| compound | symmetry | case | expt. | theory | remark | result |
|---|---|---|---|---|---|---|
| ScAgSe2 | P3m1 | - | - | GGA-PBEsol | - | elastic stiffness constant C13 57.15 GPa; elastic stiffness constant C33 106.9 GPa; elastic stiffness constant C44 11.24 GPa; Hill-averaged Poisson ratio 0.385; longitudinal sound velocity vl (polycrystalline) 4.013 km/s; transverse wave speed cT in a polycrystalline solid 1.737 km/s |
| tetragonal ZnAl2SnAs4 | No. 121 | - | - | HSE | - | computed Eg (direct) 1.607 eV |
| rhombohedral Pb3Cd2S5 | No. 166 | - | - | PET-OMAD-S (machine-learned potential) | - | cell volume per atom 23.1 Å³/atom |
| MgRh2Si | Fm-3m | - | - | PET-OMat-S (machine-learned potential) | - | cell volume per atom 13.5 Å³/atom |
| monoclinic CdBr3 | No. 5 | - | - | GGA-PBEsol | - | computed VBM–CBM gap 2.22 eV |
| cubic VWCr2 | No. 225 | - | - | HSE | doubtful: it includes the strain energy of another functional's geometry | E_form 0.43 eV per atom |
| trigonal Cd5Hg3S8 | No. 156 | -3% biaxial strain parallel to (0001) | - | HSE | - | computed Eg (direct) 1.179 eV; E_strain 14.44 meV atom⁻¹; direction-averaged in-plane stress σip (positive for tension) -3.025 GPa |
| NaCl-type gallium monophosphide | - | - | GaP (F-43m): formation enthalpy = -103 kJ/mol (from red phosphorus, at 298 K, by solution calorimetry in liquid tin) | r²SCAN | - | E_form -0.02 eV per atom |
| monoclinic yttrium sesquioxide | No. 12 | - | refractive index = 1.97 (B, at 589 nm); Y2O3 (Ia-3): electronic permittivity = 3.64 | r²SCAN | - | average ε∞ 4.035; orientationally averaged refractive index in the long-wavelength limit 2.009 |
| tetragonal LaAgMgAl4 | No. 123 | - | - | HSE | - | E_form -0.19 eV per atom |
| orthorhombic Ti2Zr2BiSb | No. 63 | - | - | r²SCAN | - | cell volume per atom 21.6 Å³/atom |
| tetragonal Hg4SSeTe2 | No. 111 | - | - | PBEsol+D3(BJ) | doubtful: it includes the strain energy of another functional's geometry | E_form -0.11 eV per atom |